At the DFT (r2SCAN) level, Ba$_2$PbGeO$_6$ (P4/mmm) shows a cell volume per atom of 14 Å³ per atom. According to DFT-PBEsol, the aluminum selenide AlSe (Fm-3m) has a calculated bandgap energy of 0.0 eV. According to DFT-PBEsol, cubic SrTiO$_3$ (biaxial ε$_∥$ = -2.4%, (111) plane) (remark: without LO-TO splitting) has an ω$_{max}$(Γ) of 593 cm⁻¹. Experimentally, unstrained SrTiO3 (cubic perovskite, Pm-3m) has a highest zone-centre phonon of 546.1 cm⁻¹ (single crystal, 300 K, FTIR reflectivity). According to DFT (r2SCAN), Ba$_3$As$_2$Sb (P-62m) ((10-10) in-plane biaxial strain of -3.6%, no out-of-plane cell relaxation) (remark: doubtful: two programs disagree under PBEsol) has a strain energy E$_s$ of 26.07 meV/atom. At the HISS level, the Mo-Pt compound MoPt$_7$ (P-6m2) shows a D(E) averaged from about 0.2 eV below to about 0.2 eV above E$_F$ of 0.796 states/eV per atom, an arithmetic mean of the Voigt and Reuss shear moduli of 69.51 GPa, an isotropic Young's modulus in the Voigt–Reuss–Hill (VRH) scheme of 193.3 GPa, a stiffness matrix element C11 of 448.2 GPa, a stiffness matrix element C12 of 228.1 GPa and a stiffness matrix element C13 of 230.4 GPa. According to rev-vdW-DF2, the hafnium tin sulfide Hf$_2$Sn$_3$S$_{10}$ (P-3m1) has a cell volume per atom of 23 Å³ per atom. At the PET-OMat-S (machine-learned potential) level, Ti2MnPd2CoAl2 (P-4m2) shows an E$_{form}$ of -0.6 eV atom⁻¹. According to optB88-vdW, Ti2PSb (P63/mmc) (+2% uniaxial strain along [11-20]) has a D(E) averaged from about 0.2 eV below to about 0.2 eV above E$_F$ of 0.417 states/eV per atom, a strain energy E$_s$ of 3.119 meV/atom and a uniaxial normal stress (compression negative) of 2.607 GPa. At the r2SCAN-L level, the In-Fe-Ir compound InFeIr$_2$ (P4/mmm) (P4/mmm-type order, 67% pairs of dissimilar atoms) (remark: doubtful: it includes the strain energy of another functional's geometry) shows an energy relative to the ordered Fm-3m structure of 26.62 meV/atom. At the rev-vdW-DF2 level, the tin sulfide SnS$_2$ (R-3m) (biaxial ε$_∥$ = +1.5%, (10-10) plane) shows a calculated E$_g$^dir of 1.474 eV. Experimentally, unstrained SnS2 (CdI2 type (C6), P-3m1) has a smallest direct gap of 2.88 eV (direct transition, optical absorption). According to DFT (r2SCAN), Ca4ZnSe5 (R-3m) has a conduction-band effective mass of 0.55 m_e. According to DFT-PBEsol, the calcium aluminum tantalum oxide Ca$_2$AlTaO$_6$ (Fm-3m) (remark: without LO-TO splitting) has an ω$_{max}$(Γ) of 913 cm⁻¹. At the DFT (LDA) level, high-temperature cubic Ni$_3$Sn (pressure: 16 GPa) shows a D(E) averaged from about 0.2 eV below to about 0.2 eV above E$_F$ of 0.631 states/eV per atom and an average Fermi velocity of 5.059 10⁵ m/s. At the DFT (r2SCAN) level, the gallium scandium oxide GaScO$_3$ (Cmcm) shows a conduction-band effective mass of 1.24 m_e. At the DFT (r2SCAN) level, CaAg2S2 (I41/amd) shows a cell volume per atom of 22 Å³ per atom. According to DFT-PBEsol, the Nb-Mo-Ga compound Nb$_2$MoGa$_2$ (P4/mbm) has an E$_{form}$ of -0.3 eV atom⁻¹. According to r2SCAN+rVV10+SOC, the Ti-Ir-Cu compound TiIrCu$_4$ (F-43m) ((001) in-plane biaxial strain of +2.4%, no out-of-plane cell relaxation) has a D(E) averaged from about 0.2 eV below to about 0.2 eV above E$_F$ of 0.809 states/eV per atom, a strain energy E$_s$ of 19.65 meV/atom and an average in-plane stress (σ$_{xx}$ + σ$_{yy}$)/2 (tensile > 0) of 9.997 GPa. According to DFT (r2SCAN), TlTeS (P2$_1$/c) has a density ρ of 6.798 g/cm^3, an avg. NN distance r$_{NN}$ of 2.668 Å, an a of 7.259 Å, a unit-cell parameter b of 5.846 Å, a c of 8.385 Å and a conventional-cell β of 91.12 degrees. At the rSCAN level, the Na-Hg compound NaHg (Cmcm) shows a D(E) averaged from about 0.2 eV below to about 0.2 eV above E$_F$ of 0.352 states/eV per atom. At the PET-OMat-S (machine-learned potential) level, MgZn$_2$SeTe$_2$ (P3m1) shows a frequency of the lowest Γ-point optical mode (negative values denote imaginary frequencies) of 36.05 cm⁻¹. At the WC level, NiAlGe (F-43m) shows a bulk elastic modulus of 132 GPa. According to r2SCAN+SOC, the Au-Zn-Ga compound Au$_2$ZnGa$_3$ (P4$_2$/mcm) (remark: doubtful) has an energy relative to the ordered Pn-3m structure of 9.107 meV/atom. At the EAM (force field) level, the Fe-Co-Pt compound Fe$_2$Co$_3$Pt (P-3m1) (ε = +2.4% along [0001], all other strain components zero) shows a strain energy E$_s$ of 7.349 meV/atom and a uniaxial normal stress (compression negative) of 8.208 GPa. At the MACE-MPA-0 (machine-learned potential) level, MgCd$_3$SeTe$_3$ (Amm2) shows a bulk elastic modulus of 35 GPa. According to DFT (r2SCAN), Y$_4$AlSiNO$_8$ (P2$_1$/c) has a cell volume per atom of 13 Å³ per atom. Experiment gives Y4AlSiNO8 (P21/c) a volume of 13.43 Å³/atom (300 K, diffraction). At the DFT (r2SCAN) level, SrAu$_2$GeS$_2$Se$_2$ (P2$_1$2$_1$2) (P21212-type order, 46% pairs of dissimilar atoms) shows an E$_{form}$ of -0.8 eV atom⁻¹. According to hybrid DFT (HSE06), the tantalum cobalt silicide TaCoSi (R-3m) has a cell volume per atom of 15 Å³ per atom. At the PET-MAD-S 1.6 (machine-learned potential) level, LaZnHfAs3 (P21/m) shows an E$_{form}$ of -1.1 eV atom⁻¹. According to DFT-PBEsol, B$_2$Al$_5$P$_7$ (R3m) (pressure: 2 GPa) has a cell volume per atom of 18 Å³ per atom. According to DFT-PBEsol, the Fe-Ir-Ga-Sn compound Fe$_4$Ir$_2$GaSn (P-4m2) has an E$_{form}$ of -0.1 eV atom⁻¹. According to EAM (force field), the Pd-Au compound Pd$_3$Au$_4$ (Immm) has a cell volume per atom of 16 Å³ per atom. According to HSEsol, the Mn-Co-Ga compound Mn$_5$Co$_6$Ga (Cmmm) (remark: doubtful: the cell isn't fully relaxed) has a calculated bandgap energy of 0.0 eV.